Task: estimate the r2SCAN result for tetragonal Au2Mn in I4/mmm.
Answer: volume 17 Å³/atom

Q: What does SevenNet-l3i5 (machine-learned potential) give for monoclinic GaAl7CaBa in P2 (+2% biaxial strain in the (010) plane)?
A: The volume is 23 Å³/atom.

Q: What does LDA give for CsCl-type CsBr?
A: The volume is 36 Å³/atom.

Q: What does PET-OMAD-S (machine-learned potential) give for α-SnCsI3 in Pm-3m (+1.6% uniaxial strain along [001])?
A: The volume is 47 Å³/atom.
Experiment gives unstrained SnCsI3 (Pnma) a volume of 43.59 Å³/atom (300 K, diffraction).

Q: What does MACE-MPA-0 (machine-learned potential) give for monoclinic Al3InAs4 in Pm?
A: The volume is 25 Å³/atom.

Q: What does PBE give for wurtzite AlP in P63mc?
A: The volume is 21 Å³/atom.

Q: What does r2SCAN give for inverse perovskite AlSc3N?
A: The volume is 17 Å³/atom.

Q: What does PBE give for tetragonal AlMnSc2O6 in P4/mmm (at 8 GPa)?
A: The volume is 10 Å³/atom.

Q: What does PET-OMat-S (machine-learned potential) give for rhombohedral FeBiO3 in R3m?
A: The volume is 14 Å³/atom.
In the lab, FeBiO3 (R3c) shows a volume of 12.47 Å³/atom (295 K, diffraction).

Q: What does PET-MAD-S 1.6+D3(BJ) (machine-learned potential) give for ZrSiC2 in R3m (+0.75% uniaxial strain along [0001])?
A: The volume is 13 Å³/atom.

Task: estimate the PBE result for rhombohedral HfTiCN in R3m.
Answer: volume 11 Å³/atom

Q: What does CHGNet 0.3.0+D3(BJ) (machine-learned potential) give for rhombohedral YKS2 in R-3m?
A: The volume is 25 Å³/atom.
Measurements on it find a volume of 25.54 Å³/atom (293 K, diffraction).

Task: estimate the LDA result for Zn3SeTe2 in Imm2.
Answer: volume 26 Å³/atom

Task: estimate the SevenNet-l3i5 (machine-learned potential) result for alpha-quartz SiO2 (+2% uniaxial strain along [0001]).
Answer: volume 14 Å³/atom
As measured, unstrained SiO2 (P3221) has a volume of 12.56 Å³/atom (298 K, diffraction).

Task: estimate the SevenNet-l3i5 (machine-learned potential) result for ScNbMo2Fe2 in Imm2 (+1% uniaxial strain along [010]).
Answer: volume 16 Å³/atom

Q: What does PET-OMat-S (machine-learned potential) give for monoclinic Cu3Ru in C2/m?
A: The volume is 12 Å³/atom.

Task: estimate the PET-OMat-S (machine-learned potential) result for trigonal CoIrRu in P3m1.
Answer: volume 13 Å³/atom

Q: What does PBE give for monoclinic PbAg2O2 in C2/c (-1.5% biaxial strain in the (001) plane)?
A: The volume is 18 Å³/atom.
In experiments on unstrained PbAg2O2 (C2/c), the volume is 17.34 Å³/atom (diffraction).

Task: estimate the PBEsol result for ZrVC2 in P4/mmm (-1.5% biaxial strain in the (001) plane).
Answer: volume 11 Å³/atom

Q: What does PET-OMat-S (machine-learned potential) give for orthorhombic MnNbB in Fmmm?
A: The volume is 12 Å³/atom.

Q: What does PET-OMAD-S (machine-learned potential) give for γ′-Co3Nb (-2% biaxial strain in the (001) plane)?
A: The volume is 11 Å³/atom.

Q: What does PET-OMat-S (machine-learned potential) give for trigonal CoMnCs2I6 in P-3m1?
A: The volume is 41 Å³/atom.

Q: What does PBEsol give for B1 SiC?
A: The volume is 8 Å³/atom.
In experiments on SiC (R3m), the volume is 10.36 Å³/atom (diffraction).

Q: What does WC give for NaLiCl2 in P4/mmm (-1.5% biaxial strain in the (001) plane)?
A: The volume is 19 Å³/atom.

Task: estimate the PBE+U result for trigonal MnMg4O5 in P3m1.
Answer: volume 13 Å³/atom

Task: estimate the MACE-MPA-0 (machine-learned potential) result for monoclinic Ni2GeSi in P21/c.
Answer: volume 13 Å³/atom

Q: What does EAM (force field) give for cubic Ta2Ni in Fm-3m (-0.8% uniaxial strain along [001])?
A: The volume is 17 Å³/atom.
Experimentally, unstrained Ta2Ni (I4/mcm) has a volume of 15.69 Å³/atom (diffraction).

Q: What does MACE-MPA-0 (machine-learned potential) give for orthorhombic Nb2PbCaO6 in Amm2?
A: The volume is 13 Å³/atom.

Q: What does PBEsol give for cubic MnAgRb2F6 in Fm-3m?
A: The volume is 16 Å³/atom.

Q: What does SevenNet-0 (machine-learned potential) give for orthorhombic Ti2ZrBaO7 in Imma?
A: The volume is 13 Å³/atom.

Task: estimate the PET-MAD-S 1.6 (machine-learned potential) result for cubic AlLaO3 in Pm-3m (+0.8% biaxial strain in the (001) plane).
Answer: volume 11 Å³/atom
Measurements on unstrained AlLaO3 (Pm-3m) find a volume of 11.08 Å³/atom (diffraction).

Task: estimate the PET-OMat-S (machine-learned potential) result for CoFe2Ni in Cmmm.
Answer: volume 11 Å³/atom